compound & space group & case & functional & formation energy [eV/atom] & measured \\
\hline
thallium aluminum fluoride Tl$_3$AlF$_6$ & R$\bar{3}$, rhombohedral & - & r²SCAN & -2.7 & - \\
Y-Ru-Bi compound Y$_5$Ru$_2$Bi & I4/mcm, tetragonal & - & r²SCAN & -0.5 & - \\
GeS & Cmcm, orthorhombic & - & rev-vdW-DF2 & -0.3 & GeS (Pnma): formation enthalpy = -69 kJ/mol (298 K) \\
Sc-Fe-Al compound Sc$_2$Fe$_3$Al & R$\bar{3}$m, rhombohedral & - & revTPSS & -0.3 & - \\
Na$_3$BSe$_3$ & C2/c, monoclinic & - & HSE & -0.9 & - \\
Mg$_4$BeSi$_{10}$O$_{25}$ & P2/c, monoclinic & - & r²SCAN & -3.0 & - \\
magnesium tantalum nitride Mg$_2$TaN$_2$ & P6$_3$/mmc, hexagonal & - & r2SCAN+rVV10 & -1.0 & - \\
CaGe$_2$As$_2$ & R$\bar{3}$m, rhombohedral & - & r2SCAN+rVV10 & -0.5 & - \\
Ti-Ta compound TiTa$_2$ & P$\bar{3}$m1, trigonal & - & r2SCAN+D4 & 0.1 & - \\
sodium hydride NaH & F$\bar{4}$3m, cubic & - & r²SCAN & -0.2 & NaH (Fm-3m): formation enthalpy = -56.3 kJ/mol, or -0.292 eV per atom (at 298 K, from a table of selected values) \\
CdIn & P4/mmm & - & r2SCAN+rVV10 & 0.0 & - \\
Cd4SiAs4 & P21 & no spin & r2SCAN+rVV10 & -0.1 & - \\
SnAsTe$_3$ & P2$_1$/m, monoclinic & - & r²SCAN & -0.1 & - \\
lithium aluminum carbide LiAlC & P6$_3$mc, hexagonal & - & HSE06+D3 & -0.1 & - \\
Sr-In-Sn compound SrInSn$_4$ & Immm, orthorhombic & - & r²SCAN & -0.3 & - \\
YAsSe & Cmce & - & r²SCAN & -1.7 & - \\
copper magnesium platinum oxide CuMgPtO$_4$ & P2/m, monoclinic & - & r2SCAN+rVV10 & -1.1 & - \\
cesium sulfide Cs$_2$S & P$\bar{3}$m1, trigonal & - & HSE06+D3 & -1.1 & Cs2S (Pnma): formation enthalpy = -339.5 kJ/mol (298 K) \\
aluminum antimonide AlSb & Pnnm, orthorhombic & - & r2SCAN+rVV10 & -0.2 & AlSb (F-43m): formation enthalpy = -12.034 kcal/mol, or -0.26092 eV/atom (298 K) \\
copper zinc selenide CuZnSe$_2$ & P3m1, trigonal & - & r²SCAN & -0.5 & - \\
TbBiV$_2$W$_2$O$_{12}$ & Pc, monoclinic & - & r2SCAN+U & -2.5 & - \\
NaB$_7$N$_7$(H$_2$PO$_2$) & P$\bar{1}$, triclinic & - & r2SCAN+rVV10 & -1.4 & - \\
barium tantalum oxide BaTa$_8$O$_{12}$ & R$\bar{3}$, rhombohedral & - & r²SCAN & -2.5 & - \\
sodium zinc bismuth antimonide NaZnBiSb & I4/mmm, tetragonal & - & r²SCAN & -0.2 & - \\